Computed values

When Ge4 Pb1 Si7 [Cm] is calculated with SevenNet-0 (machine-learned potential), the bulk modulus is 62 GPa. We ran GGA-PBEsol on Ba1 Cd2 Mg1 O4 [P4/mmm] and found that its density of states within about 0.2 eV of the Fermi level is 0.106 states/eV per atom. We ran GGA-PBEsol on Al1 B1 Ga2 P4 [Pm] (biaxially strained by -4.5% in the (001) plane) and found that its energy relative to the unstrained cell is 52.27 meV/atom and its mean in-plane stress, positive in tension is -10.78 GPa. When O9 Pb3 Sn1 Ti2 [Cm] (under uniaxial strain of -3% in the [001] direction, other dimensions fixed) is calculated with GGA-PBE, the mean distance to the nearest neighbour is 2.015 Å, the shortest distance from Ti to its first shell of neighbours is 1.743 Å and the longest distance from Ti to its first shell of neighbours is 1.749 Å. When a sheet of In4Se3S (+4% biaxial strain in its plane) is calculated with LDA (remark: doubtful), the ionization potential is 6.01 eV. We ran GGA-PBEsol on Ba2 Hf1 O6 Re1 [P4/mmm] ([110], [001] shear strain component = +1.12%) and found that its theoretical band gap is 0.00 eV. We ran PET-OMat-S (machine-learned potential) on RuCo3NiSi10 [Cm] and found that its lowest optical phonon at the zone centre (negative if imaginary) is 83.79 cm⁻¹. We ran MACE-MPA-0 (machine-learned potential) on Ge2 Ir3 Si1 Ta3 [P-6] and found that its lowest optical phonon at the zone centre (negative if imaginary) is 47.27 cm⁻¹. When Fe2 Ni3 Pt3 [P4mm] (biaxially strained by -0.75% in the (001) plane) is calculated with GGA-PBEsol, the theoretical band gap is 0.00 eV. We ran rVV10 on ordered Sn0.5Ge0.5O [P4/nmm] (biaxially strained by -0.75% in the (001) plane) and found that its volume is 16.7 Å³ per atom. When Co1 Ge1 Ni1 Si1 [Pmc21] (+0.75% uniaxial strain parallel to [010]) is calculated with GGA-PBEsol, the volume is 12.3 Å³ per atom. We ran r²SCAN on thortveitite-type In2Ge2O7 [C2/m] (at 6 gigapascals) and found that its lattice constant a is 6.647 Å, its lattice constant b is 8.655 Å, its lattice constant c is 4.895 Å, its density is 5.863 g/cm³, its mean distance to the nearest neighbour is 1.803 Å and its shortest distance from In to its first shell of neighbours is 2.101 Å. Measurements on In2Ge2O7 (C2/m) find a = 6.647, b = 8.773, c = 4.918 Å (300 K, X-ray diffraction, on the paper's own axes).